Ti2ZrO6 (C2, No. 5); HSE06; computed Eg^dir: 5.557 eV
ZnMgO2 (P3m1, No. 156), (11-20)-plane biaxial strain: +3%; HSE06@PBE; computed Eg^dir: 3.321 eV; vs measured: ZnMgO2 (alloy, P63mc): band gap = 4.5 eV (film)